Calculated properties

formula	space group	case	functional	remark	top optical phonon [cm⁻¹]	experiment
CsNO	#38	-	LDA	without LO-TO splitting	1487	-
Ru7Co	Amm2	-	GFN1-xTB (tight binding)	without LO-TO splitting	222	-
Sc2AgCuCl8	#81	-	SevenNet-l3i5 (machine-learned potential)	without LO-TO splitting	359	-
trimolybdenum silicide	#225	using the Fe3Si cell parameters	GGA-PBE	without LO-TO splitting	500	-
BiGaPAs	Pmm2	-	PET-MAD-S 1.6 (machine-learned potential)	without LO-TO splitting	291	-
BiSbBr6	-	2D sheet	PET-OMAD-S (machine-learned potential)	without LO-TO splitting	194	-
theta-tantalum(III) nitride	-	-0.5% (0001) biaxial strain	GGA-PBEsol	without LO-TO splitting	561	-
CaSnO2	#99	using the PbSnO2 cell parameters	SevenNet-l3i5+D3(BJ) (machine-learned potential)	without LO-TO splitting	456	-
BaPb2Bi2	#164	-	GGA-PBE	without LO-TO splitting	83	-
alpha-quartz silicon(IV) oxide	-	-	non-SCC DFTB (tight binding)	without LO-TO splitting	1178	highest zone-centre phonon = 1157 cm⁻¹ (1.5 K, infrared reflectivity fit)
1T-TaSe2	P-3m1	+1% biaxial strain in the (0001) plane	optB88-vdW	without LO-TO splitting	244	-
rocksalt columbium carbide	-	-	GGA-PBE	without LO-TO splitting	517	zone-centre TO phonon = 17 THz (zone-centre optical mode, TO and LO not distinguished)
H2Hg2SiO5	Imm2	-	MACE-MPA-0 (machine-learned potential)	doubtful: it relaxed to a cell whose proportions differ from the given one's by over 8%; without LO-TO splitting	3586	-
brookite (titanium(IV) oxide)	-	+3% (100) biaxial strain	rigid-ion Morse (force field)	without LO-TO splitting	824	unstrained TiO2 (rutile, P42/mnm): highest zone-centre phonon = 24.78 THz (B2g mode, Raman scattering)
Ni5Se8	#12	-	PET-OMat-S (machine-learned potential)	without LO-TO splitting	249	-
Cd4HgS5	Cm	-	MACE-MPA-0+D3(BJ) (machine-learned potential)	without LO-TO splitting	284	-
HfS2	-	sheet, +1.5% biaxial strain in its plane	GGA-PBEsol	without LO-TO splitting	316	-
InGaAlSb3	P3m1	-	GGA-PBEsol	without LO-TO splitting	302	-
InAuO	#111	-	SevenNet-l3i5 (machine-learned potential)	without LO-TO splitting	524	-
AgBiCl4	-	2D sheet, using the NaBiCl4 cell parameters	PET-OMat-S (machine-learned potential)	without LO-TO splitting	234	-
β′-TiNi2Al	-	-	GGA-PBE	without LO-TO splitting	313	-
Sn2Ge3Si3	P3m1	at 4 GPa	LDA	without LO-TO splitting	435	-
WZ indium monophosphide	-	ε_[1-100] = +1.6%, uniaxial	GGA-PBE	without LO-TO splitting	314	InP (F-43m): highest zone-centre phonon = 304 cm⁻¹ (at room temperature, by Raman scattering, on a single crystal)
copper(I) gallium oxide	#194	using the CuAlO2 cell parameters	GGA-PBEsol	without LO-TO splitting	842	unstrained CuGaO2 (rhombohedral delafossite, R-3m): highest zone-centre phonon = 729 cm⁻¹ (Raman spectroscopy)